[r2SCAN+rVV10] rutile TiO2 with 2 Y for Ti and 1 O vacancy in 8 formula units, lowest arrangement found, (110) film clamped to the lattice of MoO2, space group P1, the ideal rutile cell's axes a ≤ b (remark: not checked against measurements; the rutile cell is partly reconstructed; functionals give different space groups; for one orientation of the dopants): unit cell parameter a = 4.833 Å, unit-cell edge length b = 5.364 Å, c = 2.786 Å, unit-cell volume per formula unit (V/Z) = 35.37 Å3, maximum angular distortion of the unit cell from 90° = 11.1 deg
[DFT (r2SCAN)] calcium and zirconium co-doped GaN, hexagonal BN-like polymorph with planarity enforced, 12.5% and 12.5% of cation sites respectively, stress-free, Ga36Ca6Zr6N48 SQS supercell, one configuration (remark: not checked against measurements): a lattice parameter = 3.450 Å, lattice parameter c = 4.730 Å
[DFT (LDA)] h-BN-like Ga0.75Sc0.25N with 12.5% Gd substitution on the cation sublattice, layers constrained to be planar, stress-free, Ga30Sc12Gd6N48 SQS supercell, one configuration (remark: not checked against measurements): a lattice parameter = 3.478 Å, lattice parameter c = 4.591 Å
[DFT (PBEsol)] polar Pca2₁ phase of HfO2 with 6.25 cat.% La and compensating vacancies on 1.56% of O sites, (111) thin film under -1% biaxial strain, one quasirandom Hf30La2O63 supercell (remark: not checked against measurements): a lattice parameter = 5.233 Å, cell parameter b = 5.027 Å, lattice parameter c = 5.080 Å
[r2SCAN+rVV10] h-BN-like GaN with 16.7% B substitution on the cation sublattice, layers constrained to be planar, epitaxial constraint: wurtzite-phase (0001), biaxial strain -1%, single quasirandom configuration, Ga40B8N48 (remark: not checked against measurements): a lattice parameter = 3.040 Å, lattice parameter c = 5.478 Å
[DFT (r2SCAN)] polar orthorhombic (Pca21) HfO2 with In on 12.5% of the cation sites and Nb on 12.5% of the cation sites, stress-free, one quasi-random Hf24In4Nb4O64 cell (remark: not checked against measurements): a lattice parameter = 5.260 Å, cell parameter b = 5.020 Å, lattice parameter c = 5.064 Å
[DFT (LDA)] Al0.67Sc0.33N (wurtzite), Ga content 8.33% of cation sites, (0001) thin film under +3% biaxial strain, one quasirandom Al28Sc16Ga4N48 supercell (remark: not checked against measurements): a lattice parameter = 3.345 Å, lattice parameter c = 4.696 Å
[DFT (PBEsol)] polar Pca2₁ phase of ZrO2 with 12.5 cat.% Y and compensating vacancies on 3.12% of O sites, (111) thin film under +2% biaxial strain, one quasirandom Zr28Y4O62 supercell (remark: not checked against measurements; the polar phase is strongly distorted; a more distorted form of the stress-free polar phase is lower): a lattice parameter = 5.303 Å, cell parameter b = 5.136 Å, lattice parameter c = 5.169 Å
[r2SCAN+rVV10] polar Pca2₁ phase of Hf0.5Zr0.5O2 with 3.12 cat.% Mg and compensating vacancies on 1.56% of O sites, (001) thin film under +1% biaxial strain, one quasirandom Zr16Hf15MgO63 supercell (remark: not checked against measurements): a lattice parameter = 5.294 Å, cell parameter b = 5.088 Å, lattice parameter c = 5.045 Å
[r2SCAN+rVV10] (Zn, Si)-codoped AlN in the rocksalt structure (16.7% and 16.7% of cation sites, respectively), stress-free, Al32Zn8Si8N48 SQS supercell, one configuration (remark: not checked against measurements): a lattice parameter = 4.056 Å
[DFT (r2SCAN)] ZnO (wurtzite), Be content 8.33% of cation sites, (0001) thin film under -1% biaxial strain, one quasirandom Zn44Be4O48 supercell (remark: not checked against measurements): a lattice parameter = 3.156 Å, lattice parameter c = 5.186 Å
[DFT (r2SCAN)] wurtzite AlN with Gd on 8.33% of the cation sites, (0001) film at -2% biaxial strain, one quasi-random Al44Gd4N48 cell (remark: not checked against measurements): a lattice parameter = 3.109 Å, lattice parameter c = 5.109 Å
[hybrid DFT (HSE06)] GaN (wurtzite), Mg content 25% and Hf content 25% of cation sites, stress-free, Ga24Mg12Hf12N48 SQS supercell, one configuration (remark: not checked against measurements): a lattice parameter = 3.347 Å, lattice parameter c = 5.194 Å
[DFT (r2SCAN)] K2Au3 in Immm, axes a < b < c: unit-cell parameter a = 4.912 Å, cell parameter along the b axis = 5.493 Å, c = 10.004 Å; vs experiment: a = 4.875, b = 5.545, c = 10.004 Å (diffraction, on the paper's own axes)
[DFT (r2SCAN)] HfPdSi in Pnma, no. 62, short axis b, intermediate axis a, long axis c: unit-cell parameter a = 6.571 Å, cell parameter along the b axis = 3.868 Å, c = 7.563 Å; vs experiment: a = 6.57, b = 3.874, c = 7.565 Å (diffraction, on the paper's own axes)
[r2SCAN+rVV10] polar Pca2₁ phase of HfO2 with 3.12 cat.% Be and compensating vacancies on 1.56% of O sites, (111) thin film under 0% biaxial strain, one quasirandom Hf31BeO63 supercell (remark: not checked against measurements): a lattice parameter = 5.238 Å, cell parameter b = 5.030 Å, lattice parameter c = 5.025 Å
[r2SCAN+rVV10] perovskite-phase SrTiO3 with Hf occupying 4 of the Ti sites in 8 formula units, 1 SQS, stress = 0, SG Cc, pseudocubic a ≤ b ≤ c (remark: not checked against measurements): unit cell parameter a = 3.969 Å, unit-cell edge length b = 4.005 Å, c = 4.005 Å, unit-cell volume per formula unit (V/Z) = 63.65 Å3, average inter-octahedral bond angle at the shared anions = 164.4 deg, maximum angular distortion of the unit cell from 90° = 0.2 deg
[DFT (r2SCAN)] random zinc-blende Ga0.5Al0.5Sb alloy: a0 = 6.157 Å, mean nearest-neighbour Al-Sb distance = 2.672 Å, mean nearest-neighbour Ga-Sb distance = 2.660 Å
[RPBE] L12 LuPt3 in Pm-3m, no. 221: unit-cell parameter a = 4.115 Å; vs experiment: a = 4.027 Å (diffraction)
[DFT (r2SCAN)] wurtzite AlN doped with O (6.25% of anion sites), charge-compensated by cation vacancies (2.08% of cation sites), (0001) film, ε_biaxial = +3%, Al47N45O3 per cell (remark: not checked against measurements): a lattice parameter = 3.201 Å, lattice parameter c = 4.876 Å
[r2SCAN+rVV10] ZnO (wurtzite), Mg content 16.7% of cation sites, (0001) thin film under -2% biaxial strain, one quasirandom Zn40Mg8O48 supercell (remark: not checked against measurements): a lattice parameter = 3.167 Å, lattice parameter c = 5.286 Å
[DFT (PBEsol)] NaCl-type MgO with 4 Be substituted for Mg per 16 formula units, one quasi-random atomic arrangement, (001) film strained 0% along both in-plane directions, symmetry P1, pseudo-cubic axes ordered a ≤ b (remark: not checked against measurements): unit cell parameter a = 4.163 Å, unit-cell edge length b = 4.168 Å, c = 4.197 Å, unit-cell volume per formula unit (V/Z) = 18.19 Å3, maximum angular distortion of the unit cell from 90° = 1.4 deg
[DFT (r2SCAN)] MgAlSi in Pnma, no. 62, short axis b, intermediate axis a, long axis c: unit-cell parameter a = 6.564 Å, cell parameter along the b axis = 3.999 Å, c = 8.012 Å
[r2SCAN+rVV10] BaTiO3 perovskite with 1 Ba on Ti sites and 1 oxygen vacancy per 8 f.u., minimum-energy configuration among those sampled, fully optimized, Cm symmetry, a ≤ b ≤ c in pseudocubic notation (remark: not checked against measurements): unit cell parameter a = 4.030 Å, unit-cell edge length b = 4.030 Å, c = 4.444 Å, unit-cell volume per formula unit (V/Z) = 72.18 Å3, average inter-octahedral bond angle at the shared anions = 163.4 deg, maximum angular distortion of the unit cell from 90° = 0.5 deg
[r2SCAN+rVV10] zinc blende Ga0.75Sc0.25N with Lu on 4.17% of the cation sites, stress-free, one quasi-random Ga34Sc12Lu2N48 cell (remark: not checked against measurements): a lattice parameter = 4.609 Å
[DFT (r2SCAN)] rock-salt GaN doped with 8.33 at.% Er (cation basis), stress-free, Ga44Er4N48 SQS supercell, one configuration (remark: not checked against measurements): a lattice parameter = 4.287 Å
[DFT (LDA)] wurtzite Al0.75Sc0.25N:Hf with 6.25% cation-site substitution and 2.08% of cation sites vacant for charge compensation, (0001) thin film under -2% biaxial strain, one quasirandom Al32Sc12Hf3N48 supercell (remark: not checked against measurements): a lattice parameter = 3.193 Å, lattice parameter c = 4.975 Å
[DFT (PBEsol)] planar-constrained layered hexagonal phase of Al0.67Sc0.33N with 8.33% of the cations replaced by Be and 8.33% of the anions by O, stress-free, Al28Sc16Be4N44O4 SQS supercell, one configuration (remark: not checked against measurements): a lattice parameter = 3.393 Å, lattice parameter c = 4.310 Å
[DFT (PBEsol)] rutile (100) TiO2/SnO2 SL, 1/3 cation-layer stacking, stress-free, P2 symmetry, ideal rutile axes (remark: not checked against measurements): unit cell parameter a = 4.733 Å, unit-cell edge length b = 4.732 Å, c = 3.152 Å, unit-cell volume per formula unit (V/Z) = 35.30 Å3, maximum angular distortion of the unit cell from 90° = 0.4 deg
[DFT (PBEsol)] polar orthorhombic (Pca21) HfO2 with Y on 6.25% of the cation sites and compensating vacancies on 1.56% of the O sites, (001) film at 0% biaxial strain, one quasi-random Hf30Y2O63 cell (remark: not checked against measurements): a lattice parameter = 5.241 Å, cell parameter b = 5.033 Å, lattice parameter c = 5.071 Å
[r2SCAN+rVV10] Ba3Zr2O7 in the Ruddlesden-Popper structure, unstressed I4/mmm phase, ideal Ruddlesden-Popper setting with a ≤ b (remark: functionals give different space groups): unit cell parameter a = 4.191 Å, unit-cell edge length b = 4.191 Å, c = 21.789 Å, unit-cell volume per formula unit (V/Z) = 191.40 Å3
[DFT (PBEsol)] Ni2Ga3 in P-3m1, no. 164: unit-cell parameter a = 4.012 Å, c = 4.845 Å; vs experiment: a = 4.06, c = 4.9 Å (D5_13 type)